Task: estimate the GGA-PBE result for TlInP2 (R3m) (remark: doubtful).
Answer: G_Hill 26.88 GPa, polycrystalline Young's modulus (Hill) 68.87 GPa, stiffness matrix element C11 94.32 GPa, stiffness matrix element C12 35.83 GPa, stiffness matrix element C13 27.43 GPa and stiffness matrix element C33 102.0 GPa

Q: What does LAK give for the neutral P vacancy (V_P) (site 1 of 2) in Al7P2As5 (R3m, no. 160) (calculated in a cell of 56 atoms) (remark: doubtful: the moment doesn't fit the electron count, so bands are partly filled on this k-mesh)?
A: The net magnetic moment of the simulation cell (spin only) is 0.778 μB and the largest local spin magnetic moment μ_spin is 0.064 μB.

Task: estimate the LAK result for the (110) face of magnesium monoxide (MgO) (18.0 Å thin film).
Answer: E_vac − E_VBM 4.95 eV
Measurements on MgO (Fm-3m) find an ionisation energy of 9.1 eV (UPS).

Q: What does GGA-PBEsol give for the (11-20) face of InAlO3 (indium aluminum oxide) (R3c, no. 161) (10.3 Å thin film)?
A: The calculated band gap E_g is 1.83 eV.

Task: estimate the MACE-MPA-0 (machine-learned potential) result for the (100) face of columbite-type tin(IV) oxide (7.1 Å thin film).
Answer: E_surf 1.57 J/m^2

Task: estimate the DFT-LDA result for the (11-20) face of GaAl2As3 (gallium aluminum arsenide) (P3m1, no. 156) (6.0 Å thin film) (remark: doubtful: it includes the strain energy of another functional's geometry).
Answer: E_surf 0.91 J/m^2

Q: What does rev-vdW-DF2 give for a free-standing 2D crystal of α-germanium(II) selenide (Pnma, no. 62) (3-layer stack)?
A: The E_vac − E_CBM is 3.83 eV.
Measurements on GeSe (Pnma) find an electron affinity of 4.27 eV (ionisation energy less the band gap).

Task: estimate the SevenNet-l3i5 (machine-learned potential) result for B substituting for N in Hf2ZrCN (R3m) (1 in 7).
Answer: substitutional energy 2.08 eV